DFT results

[DFT-PBEsol] KTlCr2F6 (Fm-3m), under biaxial strain of +2% in the (001) plane: density = 5.249 g/cm³, mean distance to the nearest neighbour = 2.245 Å, shortest distance from K to its first shell of neighbours = 2.937 Å, longest distance from K to its first shell of neighbours = 2.992 Å, strain normal to the (001) plane = -1.622 %
[PBE0@PBE] Ge5SiN8 (I-4): calculated smallest direct gap = 4.543 eV
[PET-OMAD-S (machine-learned potential)] BaPbHf2O6 (P4/mmm), under biaxial strain of -2.4% in the (001) plane: volume = 13.6 Å³/atom
[DFT-PBE] InGaSSe, nanosheet: lattice constant a = 3.846 Å, mean distance to the nearest neighbour = 2.530 Å, height between the outermost atoms = 5.046 Å, shortest distance from Ga to its first shell of neighbours = 2.438 Å, longest distance from Ga to its first shell of neighbours = 2.644 Å
[DFT-PBEsol] ZrGeO4 (P-4m2): volume = 10.6 Å³/atom; vs lab value: ZrGeO4 (I41/a): volume = 10.41 Å³/atom (diffraction)
[DFT-PBEsol] huntite-type LaFe3B4O12, under biaxial strain of +0.75% in the (0001) plane (remark: not the ground state; doubtful): mean electron effective mass = 6.45 m_e
[DFT-PBEsol] CdZnS2 (P3m1): lattice constant a = 3.938 Å, lattice constant c = 13.06 Å, density = 4.581 g/cm³, mean distance to the nearest neighbour = 2.389 Å, shortest distance from S to its first shell of neighbours = 2.314 Å, longest distance from S to its first shell of neighbours = 2.513 Å
[DFT-PBEsol] MgSc2S4 (Fd-3m), -1.5% biaxial strain in the (001) plane: calculated smallest direct gap = 1.412 eV; vs lab value: unstrained MgSc2S4 (Fd-3m): band gap = 3.0 eV (powder, 300 K, optical)